Calculated properties

Compound  Space group  Functional  Result  experimental value
AgP2  P21/c  HSE06  mean atomic volume 19.0 Å3/atom  volume = 18.76 Å³/atom (diffraction)
orthorhombic MnCoSi  Pnma  r2SCAN  density 6.55 g/cm³; E_hull (compound itself excluded from the hull) -11 meV/atom; crystal binding energy relative to isolated atoms 4.67 eV/atom; total density of states (TDOS) at E_F 0.21 per eV per atom  -
In₅P₃S₃  Pmm2, No. 25  derived from G0W0@HSE06  G0W0 correction to the HSE06 band gap 0.31 eV  -
(100)-oriented SrMn₂F₆ surface  Pnma, No. 62  r²SCAN+U  surface formation energy 0.66 J/m2  -
Ag2ZnSnS4  I-42m  HSE06  computed min. direct gap 1.34 eV  -
B4C  Cm  r2SCAN  formation energy from the elements -0.13 eV/atom  B4C (R-3m): formation enthalpy = -71 kJ/mol (298 K)
MgCoGe₂O₆  C2/c, No. 15  PBEsol+DMFT at 600 K, paramagnetic  largest unscreened (instantaneous) local moment along one axis within DMFT 2.90 μB; DMFT long-time local moment along one axis in the paramagnetic state, maximum over sites 2.87 μB; DMFT band gap in the paramagnetic phase 2.5 eV  -
arsenopyrite-type RuSbTe  -  r2SCAN  formation energy from the elements -0.36 eV/atom  -
PdThS₂  P3m1, No. 156  HSE06  computed bandgap energy 1.82 eV  -
Mg₂ZnTe₃  Cc, No. 9  QSGW  QSGW direct band gap 3.97 eV  -
(113)-oriented TiNiPt₆ surface  P4/mmm, No. 123  r2SCAN  surface formation energy 2.09 J/m2  -
CsBa₂Cr₂F₁₁  I4/mmm, No. 139  PBEsol+DMFT at 600 K, paramagnetic  largest unscreened (instantaneous) local moment along one axis within DMFT 3.01 μB; DMFT long-time local moment along one axis in the paramagnetic state, maximum over sites 2.92 μB  -